Simulation summary

formula  space group  theory  result  measured
CuNb3O8  P2_1/c  revTPSS  lattice constant a 7.516 Å; lattice constant b 5.062 Å; lattice constant c 15.315 Å; cell angle β 107.55 degrees  a = 7.536 Å (powder X-ray diffraction, on the paper's own axes)
Ga2SnGeS6  Fdd2  PBE  lattice constant a 7.318 Å; lattice constant b 45.897 Å; lattice constant c 12.091 Å  a = 7.229, b = 45.366, c = 11.607 Å (298 K, diffraction, on the paper's own axes)
YbAl2  Fd-3m  BLYP  lattice constant a 7.992 Å  a = 7.884 Å (powder XRD)
YNiAl  P-62m  MS2  lattice constant a 6.918 Å; lattice constant c 3.887 Å  a = 7.039 Å (single crystal, single-crystal X-ray diffraction)
CsCdInTe3  C2/c  r2SCAN0  lattice constant a 12.655 Å; lattice constant b 12.655 Å; lattice constant c 24.642 Å; cell angle β 97.38 degrees  -
C40 CrSi2  -  HSE06  lattice constant a 4.350 Å; lattice constant c 6.280 Å  a = 4.428, c = 6.369 Å (hexagonal CrSi2 type, 300 K)
green phase BaEr2CuO5  -  r2SCAN0  lattice constant a 12.011 Å; lattice constant b 5.593 Å; lattice constant c 7.037 Å  a = 12.12, b = 5.613, c = 7.093 Å (diffraction, on the paper's own axes)
CsAg5Te3  P4_2/mnm  LDA  lattice constant a 14.267 Å; lattice constant c 4.421 Å  a = 14.672, c = 4.601 Å (diffraction)
A15 V3Ga  -  optB88-vdW  lattice constant a 4.768 Å  a = 4.816 Å (A15)
ScOs2  P6_3/mmc  PBEsol  lattice constant a 5.167 Å; lattice constant c 8.445 Å  a = 5.179, c = 8.484 Å (C14)
KOH  P2_1/c  r2SCAN+D4  lattice constant a 5.582 Å; lattice constant b 3.956 Å; lattice constant c 7.811 Å; cell angle β 110.84 degrees  a = 5.947 Å (77 K, neutron powder diffraction, on the paper's own axes)
SiP2O7  Pa-3  vdW-DF3-opt2  lattice constant a 7.677 Å  a = 7.46 Å (cubic high-temperature form, X-ray powder diffraction)
CsYTe3O8  R-3  rev-vdW-DF2  lattice constant a 7.346 Å; lattice constant c 29.036 Å  a = 7.377, c = 28.933 Å (298 K, diffraction)
rhombohedral CsGeBr3  -  LAK  lattice constant a 7.952 Å; lattice constant c 10.304 Å  a = 7.899, c = 9.998 Å (powder X-ray diffraction)
BaMn2As2  I4/mmm  PBE  lattice constant a 4.099 Å; lattice constant c 13.324 Å  a = 4.163, c = 13.448 Å (ThCr2Si2-type tetragonal, powder X-ray diffraction)
Ag2Mo2O7  P-1  r2SCAN+D3  lattice constant a 6.069 Å; lattice constant b 7.451 Å; lattice constant c 7.633 Å; cell angle α 111.57 degrees; cell angle β 92.32 degrees; cell angle γ 113.83 degrees  a = 6.097, b = 7.507, c = 7.678 Å (295 K, powder XRD, on the paper's own axes)